Computed values

Calculations on PdCuP (space group P4/nmm) with MACE-MPA-0 (machine-learned potential) yield a volume of 13.6 Å³ per atom.
With GGA-PBEsol, we obtain for Pt3Au (space group P-6m2) a volume of 15.5 Å³ per atom.
Calculations on SnPt4 (space group I4/m) with LDA yield a volume of 15.7 Å³ per atom.
Calculations on B5PAsSb3 (space group Imm2) (at a pressure of 1 GPa) with PET-OMAD-S (machine-learned potential) yield a volume of 15.4 Å³ per atom.
Calculations on In2Al5As4P3 (space group R3m) with r²SCAN yield a volume of 23.3 Å³ per atom.
Calculations on chalcopyrite silver gallium telluride (under uniaxial strain of -1.5% in the [110] direction) with r²SCAN yield a volume of 30.5 Å³ per atom. In the lab, unstrained AgGaTe2 (I-42d) shows a volume of 29.51 Å³/atom (diffraction).
Calculations on ScK2CsP2O8 (space group P-3m1) (under uniaxial strain of +1.2% in the [11-20] direction) with HSE06 yield a volume of 15.0 Å³ per atom. When unstrained ScK2CsP2O8 (P-3m1) is measured, the volume is 14.72 Å³/atom (293 K, diffraction).
Calculations on AlZrZn2 (space group P4/mmm) with r²SCAN yield a volume of 16.5 Å³ per atom.
Calculations on LaGaO2S (space group P4mm) with r2SCAN+rVV10 yield a volume of 16.7 Å³ per atom.
Calculations on Sn4SSeTe2 (space group R-3m) (at a pressure of 1.5 GPa) with AM05 yield a volume of 27.2 Å³ per atom.
Calculations on PbBaBO3Br (space group P3) with r2SCAN-L yield a volume of 22.9 Å³ per atom.
Calculations on Sc3ZnAl2 (space group P4/mmm) (-3% biaxial strain in the (110) plane) with HSE06 yield a volume of 18.1 Å³ per atom.